First-principles data

When GeSe (Pnma) is measured, the electron affinity is 4.27 eV (ionisation energy less the band gap). Within DFT-PBEsol, an isolated sheet of orthorhombic GeSe (1 layer) is found to have an electron affinity χ of 3.48 eV.
Within DFT-PBE, the neutral tellurium self-interstitial in LaSbTe (space group P4/nmm) (24-atom cell, from the pure elements) (remark: doubtful) is found to have a formation enthalpy of 3.67 eV.
Within DFT-PBEsol, the (101) surface of CuAl2-type CrSb2 (space group I4/mcm) (10.6 Å film) is found to have a surface energy of 0.81 J m-2.
As measured, bulk CsI (CsCl type, Pm-3m) has a band gap of 6.1 eV (mostly low-temperature values). The (110) surface of CsCl-type CsI (space group Pm-3m) (16.5 Å film) was studied in DFT-HSE06, where its calculated direct band gap equals 4.282 eV.
Within DFT-PBEsol, a (10-10) film of AuZnGa (about 12 Å thick (on the ordered crystal's own axes)) is found to have an average DOS within approximately ±0.2 eV of the Fermi level of 0.366 states/eV per atom.
Ni2GeSi (space group Pmc21) was studied in DFT-PBE, where its lowest optical phonon frequency at Γ (imaginary shown as negative) equals 121.3 cm⁻¹.
As measured, BN (cubic, F-43m) has an electron affinity of -0.3 eV. Within HSE06@PBE, an isolated sheet of BN (space group P-6m2) (3 layers) is found to have an electron affinity χ of 0.84 eV.
Within DFT-PBEsol, the (10-10) face of Ga3Sc2AlN6 (space group P31m) (14.8 Å film) is found to have an electron affinity χ of 2.22 eV.
The neutral aluminum vacancy (next to 1 As and 3 Sb) in Al3PAsSb (space group P3m1) (24-atom cell, from the pure elements) was studied in PET-OMat-S (machine-learned potential), where its formation enthalpy equals 1.95 eV.
The (11-20) surface of InAlP2 (space group R3m) (8.0 Å film) was studied in DFT-PBE (remark: doubtful: it includes the strain energy of another functional's geometry), where its surface energy equals 0.68 J m-2.
Within DFT-r2SCAN, the (010) face of GeSn2N4 (space group P21/m) (5.0 Å film) is found to have a surface energy of 1.89 J m-2.
Within SCAN, Se substituting for Cl in Ca3AsCl3 (space group Pm-3m) (1 in 12) is found to have a calculated width of the largest electronic gap close to EF of 2.282 eV and a calculated energy gap between occupied and unoccupied states of 0.000 eV.
Sn3SeTe2 (space group C2/m) was studied in DFT (LDA), where its formation energy per atom equals -0.28 eV/atom.
Within DFT-r2SCAN, In3GaSb4 (space group Cm) (remark: doubtful: it includes the strain energy of another functional's geometry) is found to have a formation energy per atom of -0.22 eV/atom.
MoReS2Te2 (space group Imm2) was studied in DFT-PBEsol, where its average DOS within approximately ±0.4 eV of the Fermi level equals 0.388 states/eV per atom.
Within PBE0, arsenic incorporated on the sulfur sublattice (next to 3 Cd and 1 Zn) in Cd2ZnS2Se (space group P3m1) (25% As) (remark: doubtful: the step to a band edge, which was taken from another method's bands, may not hold here) is found to have a calculated energy gap between occupied and unoccupied states of 0.000 eV.
L12 ThRh3 was studied in LDA+SOC, where its average DOS within approximately ±0.4 eV of the Fermi level equals 0.975 states/eV per atom.
Titanium incorporated on the scandium sublattice (site 2 of 2) in Sc3AlN4 (space group I4/mmm) (1 in 12) was studied in DFT-PBE, where its ΔE_sub equals 0.44 eV.
The (001) surface of B20 PtAl (space group P213) (9.8 Å film) was studied in DFT-PBE, where its work function Φ equals 4.51 eV.
As measured, NiSi (Pnma) has a work function of 4.82 eV. Within DFT-PBE, the (001) face of epsilon-FeSi-type NiSi (6.8 Å film) is found to have a work function Φ of 4.61 eV.
Within DFT-PBEsol, GaTa4Se8 (space group F-43m) (remark: doubtful) is found to have an average DOS within approximately ±0.4 eV of the Fermi level of 0.405 states/eV per atom.
Within Stillinger-Weber (force field), the (010) face of Zn2SSe (space group Pmc21) (20.5 Å film) is found to have a surface energy of 0.86 J m-2.
Measurements on K0.5Na0.5NbO3 (alloy, monoclinic perovskite) find a density of 4.54 g/cm³ (ceramic, X-ray density, X-ray diffraction). KNaNb2O6 (space group P4/mmm) was studied in DFT-PBEsol, where its volumetric mass density equals 4.580 g/cm^3, its mean nearest-neighbour distance equals 2.146 angstrom, its lattice constant a equals 5.608 angstrom, its c equals 3.964 angstrom, its mean Na–neighbor distance (8 nearest neighbors) equals 2.793 angstrom and its mean K–neighbor distance (8 nearest neighbors) equals 2.809 angstrom.
Within DFT-PBEsol, the (010) surface of orthorhombic NiGe (space group Pnma) (6.9 Å film) is found to have a surface energy of 1.72 J m-2.